Calculated properties

## B20 manganese monosilicide (space group P213), +0.8% uniaxial strain along [111]
MACE-MPA-0 (machine-learned potential) results
strain energy per atom: 0.666 meV/atom
tension-positive uniaxial stress: 2.259 GPa

## CoNiCu2 (space group P3m1)
PBEsol results
E_f: 0.03 eV atom⁻¹

## alpha-Sr3P2O8 (space group R-3m), -1% uniaxial strain along [11-20]
LAK results
V/N: 12.9 Å3/atom
experiment: unstrained Sr3P2O8 (R-3m): volume = 12.76 Å³/atom (diffraction)

## monoclinic In2PAs (space group Pm), +0.5% biaxial strain in the (001) plane
PBEsol results
strain energy per atom: 0.491 meV/atom
⟨σ∥⟩ (tension positive): 0.604 GPa

## LaScO3 (space group P3m1)
AM05 results
hole effective mass mh* harmonically averaged over directions: 1.944 m₀

## rhombohedral InBN2 (space group R32)
rev-vdW-DF2 results
mass density: 4.958 g/cm^3
avg. NN distance rNN: 1.629 Å
cell length a: 5.126 Å
lattice parameter c: 20.36 Å
⟨dNN⟩ (In site, 3-fold coordination): 2.054 Å

## rhombohedral scandium indium nitride ScInN2 (space group R-3m)
PBEsol results
remark: without LO-TO splitting
maximum zone-center phonon frequency (no LO-TO splitting): 580 cm-1

## Pb3F5I (space group Cmc21)
LDA results
calculated direct gap Eg,dir: 3.407 eV

## MnBiSbTe4, sheet, +2.4% biaxial strain in its plane
PBE+U results
magnetization M: 0.71 μB per atom

## trigonal Zn5CdS3Se3 (space group P3m1)
HSE06 results
calculated direct gap Eg,dir: 2.230 eV

## ZrCu2Ag (space group Fm-3m)
MACE-MPA-0 (machine-learned potential) results
bulk modulus K: 113 GPa

## tetragonal titanium chromium nitride TiCrN2 (space group P4/mmm)
PBE results
magnetization M: 0.61 μB per atom

## trigonal lithium aluminum disulfide (LiAlS2) (space group P3m1)
r2SCAN+D3(BJ) results
V/N: 19.4 Å3/atom

## trigonal indium gallium nitride InGaN2 (space group P3m1), +0.5% uniaxial strain along [0001]
PBEsol results
calculated direct gap Eg,dir: 0.182 eV
experiment: In0.5Ga0.5N (alloy, wurtzite, P63mc): band gap = 1.75 eV (film, 295 K, optical absorption)

## monoclinic ScLiN2I2 (space group P21/c)
LAK results
remark: doubtful: it includes the strain energy of another functional's geometry
E_f: -0.89 eV atom⁻¹

## wurtzite aluminum antimonide
SevenNet-0 (machine-learned potential) results
V/N: 30.3 Å3/atom
experiment: AlSb (F-43m): volume = 28.86 Å³/atom (diffraction)

## cubic cesium cadmium fluoride (CsCdF3) (space group Pm-3m), on the lattice of CsPbF3
HSEsol results
calculated direct gap Eg,dir: 5.565 eV

## HfTa2V4N7 (space group C2/m)
SevenNet-0 (machine-learned potential) results
G_VRH: 68.25 GPa
E_Hill: 189.0 GPa
isotropic Poisson ratio (VRH): 0.385
polycrystalline longitudinal sound velocity: 6.041 km/s
transverse elastic wave velocity in the polycrystal: 2.616 km/s
Debye temperature from elastic wave velocities: 408.2 K

## ferroelectric lithium niobate (space group R3c), +2.4% biaxial strain in the (10-10) plane
PBEsol results
V/N: 10.9 Å3/atom
experiment: unstrained LiNbO3 (R3c): volume = 10.62 Å³/atom (diffraction)

## tetragonal lead tin telluride PbSn4Te5 (space group I4/mmm)
r2SCAN results
V/N: 32.9 Å3/atom

## monoclinic GeSiN2O (space group P21), -0.75% biaxial strain in the (100) plane
r2SCAN results
me*: 0.42 m₀

## tetragonal Li6O2ClBr (space group P4/mmm), +3.6% uniaxial strain along [001], other dimensions held
MACE-MPA-0 (machine-learned potential) results
remark: without LO-TO splitting
maximum zone-center phonon frequency (no LO-TO splitting): 498 cm-1

## matlockite (PbFCl)
PBEsol results
remark: doubtful
hole effective mass mh* harmonically averaged over directions: 1.673 m₀

## trigonal CaMg2Bi2 intermetallic (space group P-3m1), -3% uniaxial strain along [11-20]
GW (G₀W₀@PBEsol) results
calculated energy band gap: 1.13 eV

## trigonal CoCuSnBi intermetallic (space group P3m1)
PBE results
E_f: 0.08 eV atom⁻¹

## tetragonal CdBa3P2O (space group P4/mmm)
SevenNet-l3i5 (machine-learned potential) results
remark: without LO-TO splitting
maximum zone-center phonon frequency (no LO-TO splitting): 289 cm-1

## InScO3 (space group R32)
PBE results
mass density: 5.477 g/cm^3
avg. NN distance rNN: 2.115 Å
cell length a: 5.459 Å
lattice parameter c: 14.65 Å
⟨dNN⟩ (Sc site, 6-fold coordination): 2.148 Å

## CsAu2Cl3 (space group Cmcm)
PBE results
mass density: 5.240 g/cm^3
avg. NN distance rNN: 2.704 Å
cell length a: 10.25 Å
b-axis length: 13.79 Å
lattice parameter c: 5.675 Å
mean radius of the first coordination shell around the chlorine site: 2.814 Å

## GeO2 (space group P41212), at 4 GPa
PBEsol results
mass density: 4.606 g/cm^3
experiment: GeO2 (α) at ambient pressure: density = 6.239 g/cm³

## ZrCS (space group C2/m), +1% biaxial strain in the (001) plane
PBE results
density of states within about 0.2 eV of the Fermi energy: 0.230 states/eV per atom
strain energy per atom: 1.450 meV/atom
⟨σ∥⟩ (tension positive): 1.880 GPa

## tetragonal chromium molybdenum oxide CrMoO6 (space group P4/mmm)
PBEsol results
E_f: -1.60 eV atom⁻¹

## CSiO4 (space group Imm2), at 7.5 GPa
HSE06 results
calculated energy band gap: 7.33 eV